compound; space group; case; theory; result; measured
ordered Ge0.75Si0.25; P3m1, no. 156; biaxially strained by -1.5% in the (0001) plane; PBEsol; "C44 41.66 GPa; E(ε) − E(0) 5.755 meV atom⁻¹; average in-plane normal stress (+ tensile, − compressive) -2.918 GPa; Poisson's ratio νH in the Hill approximation 0.233; polycrystalline P-wave velocity 5.721 km s⁻¹; transverse wave speed cT in a polycrystalline solid 3.375 km s⁻¹"; -
ordered Ga0.5Al0.5N; R-3m, no. 166; -; HSE06@PBE; calculated band gap 3.6 eV; -
ordered CoGe0.25Si0.75; R3, no. 146; -; PBEsol; average volume per atom 11 Å³/atom; -
RuIrCuAl; P4mm, no. 99; -; PET-OMat-S (machine-learned potential); "C44 153.1 GPa; Poisson's ratio νH in the Hill approximation 0.323; polycrystalline P-wave velocity 5.037 km s⁻¹; transverse wave speed cT in a polycrystalline solid 2.576 km s⁻¹; elastic Debye temperature θD 361.3 K"; -
HfPtSi; F-43m, no. 216; biaxially strained by +1.5% in the (111) plane; PBE0@PBE; calculated band gap 2.0 eV; -
InP (indium phosphide); -; -; CHGNet 0.3.0 (machine-learned potential); average volume per atom 26 Å³/atom; volume 25.27 Å³/atom (diffraction)
RuAgCu2; P3m1, no. 156; -; r²SCAN; E_form 0.3 eV per atom; -
Nb2MoRu; P4/mmm; -; r²SCAN; calculated band gap 0.0 eV; -